At the GGA-PBEsol level, tetragonal Mg₂NF (I4₁/amd) (+2% biaxial strain in the (110) plane) shows a perpendicular strain ε⊥ along the (110) normal of -0.709 %.
Experiment gives unstrained TaPd3 (I4/mmm) a volume of 15.01 Å³/atom (diffraction). At the EAM (force field) level, D022 TaPd₃ (I4/mmm) (+2.4% uniaxial strain along [100]) shows a V/N of 16 Å3/atom.